{"compound": "C2 Hf1 Si1(11-20) surface", "space_group": "R3m", "system": "film thickness 6.6 Å", "method": "PET-MAD-S 1.6 (machine-learned potential)", "surface energy γ [J/m²]": 1.68}
{"compound": "Si4CGe3", "space_group": "R3m", "method": "DFT (PBEsol)", "density of electronic states g(E) within roughly 0.4 eV on either side of the Fermi level [states/eV per atom]": 0.120}
{"compound": "Ga1 Li1 S2(100) surface", "space_group": "Pna21", "system": "film thickness 9.8 Å", "expt.": "Ga1 Li1 S2 (Pna21): optical gap = 4.02 eV (at 80 K, from a Tauc plot of absorption, on a single crystal)", "method": "DFT (PBEsol)", "calculated Eg [eV]": 2.46}
{"compound": "NbTe4", "space_group": "P4/mcc", "expt.": "band gap = 0 eV (metallic, no gap)", "method": "HSEsol", "calculated Eg [eV]": 0.00}
{"compound": "KI", "space_group": "Pm-3m", "system": "(110) surface, 12.3 Å film", "expt.": "bulk KI (rocksalt, Fm-3m): band gap = 6.0 eV", "method": "DFT (r2SCAN)", "calculated smallest direct gap [eV]": 3.756}
{"compound": "rhombohedral Sb", "space_group": "R-3m", "system": "(0001) surface, 14.7 Å film", "method": "DFT (PBEsol)", "density of electronic states g(E) within roughly 0.2 eV on either side of the Fermi level [states/eV per atom]": 0.122}
{"compound": "O4 Si1 Th1(110) surface", "space_group": "I41/amd", "system": "film thickness 10.1 Å", "method": "DFT (PBEsol)", "ionization potential (IP) [eV]": 7.06}
{"compound": "Ni2 Pd4 Sn3", "space_group": "Amm2", "method": "DFT (r2SCAN)", "density of electronic states g(E) within roughly 0.4 eV on either side of the Fermi level [states/eV per atom]": 0.330}
{"compound": "Re1 Si4 V1(100) surface", "space_group": "C2/m", "system": "film thickness 3.9 Å", "method": "DFT (PBE)", "surface energy γ [J/m²]": 2.22}
{"compound": "Ga1 N2 Sc1", "space_group": "P3m1", "method": "DFT (PBE)", "K0 [GPa]": 146}
{"compound": "Al1 Ga3 N4", "space_group": "P-43m", "method": "PET-OMat-S (machine-learned potential)", "empirical-model Hv [GPa]": 16.67, "aggregate compressional wave velocity VP [km/s]": 7.781, "aggregate shear-wave velocity VS [km/s]": 4.569, "Debye temperature ΘD from the average sound velocity [K]": 668.6}
{"compound": "Bi1 Sb3 Se3 Te3", "space_group": "Pm", "system": "2D slab, layer number N = 1", "method": "HSE06@PBE", "remark": "doubtful", "EA [eV]": 4.08}
{"compound": "In1 S1", "system": "I-for-S substitution in a sheet, 1/18 substitution", "method": "PBE+D3(BJ)", "remark": "doubtful: it includes the strain energy of another functional's geometry", "substitutional energy [eV]": 1.24}
{"compound": "CsCl-type RuSi", "space_group": "Pm-3m", "expt.": "RuSi (phase not stated): formation enthalpy = -67 kJ/mol (298 K)", "method": "DFT (PBEsol)", "formation energy per atom [eV per atom]": -0.72}
{"compound": "TiPtSe3Te", "space_group": "Cm", "system": "sheet, 1 layer", "method": "rev-vdW-DF2", "remark": "doubtful", "work function Φ [eV]": 4.56}
{"compound": "wurtzite GaSb(10-10) surface", "space_group": "P63mc", "system": "film thickness 14.9 Å", "method": "PET-OMAD-S (machine-learned potential)", "surface energy γ [J/m²]": 0.45}
{"compound": "Al5 As3 P1 Sb1", "space_group": "R3m", "system": "neutral As monovacancy (site 1 of 3), 70-site supercell", "method": "DFT (PBEsol)", "remark": "doubtful", "net spin magnetization integrated over the cell [μ_B]": 0.400, "maximum site-projected spin moment [μ_B]": 0.020}
{"compound": "Ag4 As1 Sb1 Sr1", "space_group": "R3m", "system": "neutral Ag-on-As antisite defect, 28-site supercell", "method": "DFT (r2SCAN)", "average displacement of first-nearest-neighbor atoms away from the defect site [Å]": 0.105, "displacement d_max of the most displaced host atom [Å]": 0.477}
{"compound": "Ga2 Ni1 S4", "system": "neutral S monovacancy (3-fold site) in a sheet, 28-site supercell", "method": "DFT (PBEsol)", "remark": "doubtful", "work function Φ [eV]": 5.05}
{"compound": "Ga2 N1 P1(11-20) surface", "space_group": "P3m1", "system": "film thickness 3.5 Å", "method": "PBE+D3(BJ)", "ionization potential (IP) [eV]": 5.38}
{"compound": "Hg1 Mg1 S2", "system": "(110)-oriented film, around 11 Å thick, {100} surface in the parent cubic setting", "method": "DFT (PBEsol)", "unit cell dimension a [Å]": 5.353, "lattice parameter b [Å]": 5.356, "mean nearest-neighbour distance [Å]": 2.614, "thickness between the outermost atoms [Å]": 8.428}
{"compound": "Co1 Ni3 O6", "space_group": "R3", "method": "SevenNet-l3i5 (machine-learned potential)", "cell volume per atom [Å^3/atom]": 9.3}
{"compound": "Bi2 O6 Pb1 Zr1", "space_group": "R3", "system": "neutral Bi monovacancy (site 2 of 2), 30-site supercell, all Δμ = 0 relative to the elemental phases", "method": "WC", "remark": "doubtful: it includes the strain energy of another functional's geometry", "ΔEf [eV]": 3.34}
{"compound": "TaNbWC3", "space_group": "Imm2", "method": "DFT (PBE)", "formation energy per atom [eV per atom]": -0.37}
{"compound": "HfSn2Te5Se", "system": "sheet", "method": "DFT (PBEsol)", "density of electronic states g(E) within roughly 0.4 eV on either side of the Fermi level [states/eV per atom]": 0.326}
{"compound": "zinc-blende InAs", "space_group": "F-43m", "system": "(110) surface, 12.9 Å film", "expt.": "electron affinity = 4.9 eV (single crystal, (110) face, photoelectric threshold minus gap)", "method": "DFT (PBEsol)", "EA [eV]": 4.32}
{"compound": "C1 Cr1 Te1", "space_group": "Pmn21", "system": "N-for-C substitution, 25% N-doped", "method": "DFT (PBE)", "unit cell dimension a [Å]": 3.379, "lattice parameter b [Å]": 4.796, "c lattice constant [Å]": 5.780, "avg. dopant–NN distance (4 neighbors) [Å]": 2.099, "atomic volume change ΔΩ/Ω0 [%]": 0.531}
{"compound": "HgZnSTe", "space_group": "R3m", "system": "Li substituting for Hg, 1 in 7", "method": "DFT (r2SCAN)", "remark": "doubtful", "substitutional energy [eV]": -1.39}
{"compound": "Mg1 O2 Zn1(11-20) surface", "space_group": "P3m1", "system": "film thickness 8.2 Å", "method": "DFT (r2SCAN)", "EA [eV]": 3.19}
{"compound": "W2S3Te", "space_group": "P3m1", "system": "neutral W vacancy (next to 3 S and 3 Te), 24-atom cell, from the pure elements", "method": "PET-MAD-S 1.6+D3(BJ) (machine-learned potential)", "ΔEf [eV]": 2.62}
{"compound": "ZrTiGe2", "space_group": "Amm2", "system": "(010) surface, 7.7 Å film", "method": "DFT (PBEsol)", "remark": "doubtful: it includes the strain energy of another functional's geometry", "surface energy γ [J/m²]": 1.75}
{"compound": "InGaZnO4", "space_group": "R3m", "system": "Hg substituting for Ga, 1 in 4", "method": "DFT (PBEsol)", "maximum site-projected spin moment [μ_B]": 0.192}